Formula & Space group & System & Theory & Remark & Mean atomic volume [A^3/atom] & observed \\
\hline
monoclinic ordered Sn$_{0.5}$Ge$_{0.4}$Si$_{0.1}$ & Cm & - & r2SCAN & - & 28.4 & - \\
ScCuPb & P63mc & - & HSE06 & - & 20.1 & - \\
Au8Zn2Al & C2/m & - & r2SCAN & - & 16.8 & - \\
TiNbWRu3 & P4mm & - & PET-MAD-S 1.6 (machine-learned potential) & - & 15.1 & - \\
MoMnIr6 & P-6m2 & - & MACE-MPA-0 (machine-learned potential) & not the ground state & 14.3 & - \\
SeS2 & P63/mmc & - & PBEsol+D3(BJ) & doubtful: it relaxed to a cell whose proportions differ from the given one's by over 8% & 17.2 & - \\
tetragonal intermetallic Nb$_{3}$Mn$_{2}$Pd & P4/mmm & - & PBEsol & - & 14.6 & - \\
tetragonal intermetallic Ni$_{3}$Pt$_{4}$Cu & P4/mmm & - & MACE-MPA-0 (machine-learned potential) & - & 13.5 & - \\
Pt2Si3 & P-3m1 & - & r2SCAN & - & 16.0 & - \\
monoclinic CuF$_{3}$ (copper(III) fluoride) & C2/m & - & rev-vdW-DF2 & - & 12.4 & - \\
beta-tellurium dioxide & - & at 8 gigapascals & HSE06+D3 & - & 13.3 & TeO2 (Pbca) at ambient pressure: volume 15.36 Å³/atom (diffraction) \\
ZnAl2Se4 & R-3m & +3% biaxial strain in the (0001) plane & HSE06+D3 & - & 24.6 & unstrained ZnAl2Se4 (I-4): volume 23.58 Å³/atom (diffraction) \\
TiMoAl6 & Cmme & at 8 GPa & optPBE-vdW & - & 14.6 & - \\
rhombohedral intermetallic Mn$_{5}$CoNi & R3m & (0001)-plane biaxial strain: +2% & HSE06 & - & 10.5 & - \\
L21 MnCo$_{2}$Sn & - & - & r2SCAN & - & 13.2 & volume 13.57 Å³/atom (diffraction) \\
WGe2 & P6222 & - & r2SCAN & - & 15.1 & - \\